r2SCAN+rVV10 run on Ge(110)/Li3Sb(110) interface finished: work of separation per unit area = 1.36 J/m^2, minimum interfacial distance = 2.53 Å, interface dipole barrier = 0.917 eV
r2SCAN+rVV10 run on Cu2S(100)/Ge(110) interface, lattice match 3 finished: work of separation per unit area = 0.884 J/m^2, minimum interfacial distance = 2.37 Å, interface dipole barrier = 0.424 eV
r2SCAN+rVV10 run on Ga2Te5 bilayer (remark: this method failed a lab check: work of separation) finished: separation energy per unit area = 0.282 J/m^2
r2SCAN+rVV10 run on Ag(110)/LaFeO3(100) interface finished: minimum interfacial distance = 2.30 Å, interface dipole barrier = 0.319 eV
r²SCAN run on eskolaite (chromia) finished: theoretical lowest direct bandgap = 2.63 eV [experiment: Cr2O3 (corundum, R-3c): smallest direct gap 3.2 eV (film, 300 K, UV-Vis-IR absorption)]
r2SCAN+rVV10 run on YPd3(100)/AgIn5Se8(001) interface (remark: this method failed a lab check: work of separation) finished: work of separation per unit area = 1.58 J/m^2
r2SCAN+rVV10 run on Pnma TiSi(001) on Cc Cu2SnS3(010) (remark: this method failed a lab check: work of separation) finished: work of separation per unit area = 1.79 J/m^2
r2SCAN+rVV10 with HSE06 band edges run on K2MgH4(001)/BaSnO3(110) stack, lattice match 4 finished: valence band offset of K2MgH4 with respect to BaSnO3 = 2.51 eV, conduction band offset of K2MgH4 with respect to BaSnO3 = 4.53 eV
r2SCAN+rVV10 with HSE06 band edges run on InP(110) covered by BaAg2(011) (remark: this method failed a lab check: a barrier's change between two metals on one substrate) finished: electron barrier height = 0.522 eV, hole barrier height = 0.860 eV
r²SCAN run on Pd3Pt/a-Al2O3 stack (remark: a learned potential made the glass; this method failed a lab check: effective work function on HfO₂) finished: effective metal work function = 5.12 eV
r2SCAN+rVV10 with HSE06 band edges run on CuAlS2(110)/Si(110) stack, lattice match 2 finished: valence band offset of CuAlS2 with respect to Si = -1.24 eV, conduction band offset of CuAlS2 with respect to Si = 0.783 eV
r2SCAN+rVV10 with HSE06 band edges run on ScOBr on In2Se3-tet finished: conduction band offset of ScOBr with respect to In2Se3-tet = 0.695 eV